[evGW@r2SCAN] AlSc3O6 in P-3m1: computed energy band gap = 5.9 eV
[DFT (r2SCAN)] BaB2SiTe6 in P1, with the lattice vectors of BaB2SiSe6: computed energy band gap = 0.8 eV
[hybrid DFT (HSE06)] GaPd5P in P4/mmm: computed energy band gap = 0.0 eV
[HSE06+D3(BJ)] InLa2SbTe6 in Cm: computed energy band gap = 0.9 eV
[DFT (LDA)] MgSnPAs in Cc: computed energy band gap = 0.9 eV
[hybrid DFT (HSE06)] AlAu2Sr in R-3m, with the lattice vectors of SrPt2Al: computed energy band gap = 0.0 eV
[MS0] Fe2PtPd in Cmmm: computed energy band gap = 0.0 eV
[HSE12s] MnCo2Al in Fm-3m, +0.8% biaxial strain in the (001) plane: computed energy band gap = 0.0 eV
[hybrid DFT (HSE06)] Ga3BP4 in P-4m2: computed energy band gap = 1.4 eV
[DFT-PBEsol] Ag3RhCu6 in Pm: computed energy band gap = 0.0 eV
[DFT (LDA)] PbB2SnO6 in R-3, +3% uniaxial strain along [0001]: computed energy band gap = 3.4 eV
[DFT (r2SCAN)] InBa3O in Pm-3m, (001) in-plane biaxial strain of +3%: computed energy band gap = 0.0 eV
[M06-2X] lithium hydride in R3m: computed energy band gap = 6.6 eV
[hybrid DFT (HSE06)] Be2Pb2SSe3 in P3m1: computed energy band gap = 0.6 eV
[mTASK] LiH2N in P-421m: computed energy band gap = 7.1 eV
[hybrid DFT (HSE06)] scheelite-type barium molybdate in I41/a, (001) in-plane biaxial strain of +0.75%: computed energy band gap = 5.6 eV; vs lab value: BaMoO4 (I41/a): optical gap 4.43 eV (at an unstated temperature, by optical absorption, on a single crystal)
[hybrid DFT (HSE06)] Ti2LaCsO6 in C2/m: computed energy band gap = 5.1 eV
[r2SCAN-L] CdLaY in Cmcm: computed energy band gap = 0.0 eV
[DFT-PBEsol] AlTi4 in I4/m, with the lattice vectors of Zr4Al: computed energy band gap = 0.0 eV
[TASK] Hf3S5Se in Cm: computed energy band gap = 1.8 eV; vs lab value: Hf3S5Se (alloy, P-3m1): band gap 1.73 eV (300 K, optical absorption edge)
[hybrid DFT (HSE06)] NaKRbSb in P63mc: computed energy band gap = 0.9 eV
[HSE06+D3] TlHSe in P-1: computed energy band gap = 1.1 eV
[hybrid DFT (HSE06)] hexagonal gadolinia, (10-10) in-plane biaxial strain of -1.2% (remark: doubtful: the k-points may have missed a band edge, or a crossing of bands): computed energy band gap = 5.5 eV; vs lab value: unstrained Gd2O3 (bixbyite, Ia-3): band gap 5.3 eV
[hybrid DFT (HSE06)] Cu3Ti2Mg in P4/mmm: computed energy band gap = 0.0 eV
[hybrid DFT (HSE06)] HfK2H6 in P-62m: computed energy band gap = 4.9 eV
[AM05] ThLi2Rb2O4 in C2/m, (010) in-plane biaxial strain of +1.5%: computed energy band gap = 3.5 eV
[hybrid DFT (HSE06)] MgTlInZnF6 in F-43m: computed energy band gap = 3.9 eV
[hybrid DFT (HSE06)] InTlNa2Br4 in P2/m, ε_[100] = -1.5%, uniaxial: computed energy band gap = 3.2 eV
[HSE12s] Hg2CuBS4 in I-4, under uniaxial strain of +1.5% in the [100] direction, other dimensions fixed: computed energy band gap = 1.3 eV
[mTASK] SnS2 in R-3m: computed energy band gap = 2.4 eV; vs lab value: SnS2 (P-3m1): band gap 2.28 eV (single crystal, 300 K, indirect, XPS and IPES)
[DFT-PBEsol] Ba4SSe3 in Cmmm, (100) in-plane biaxial strain of +1.2%: computed energy band gap = 1.9 eV
[hybrid DFT (HSE06)] TiSc2C2 in C2/c: computed energy band gap = 0.0 eV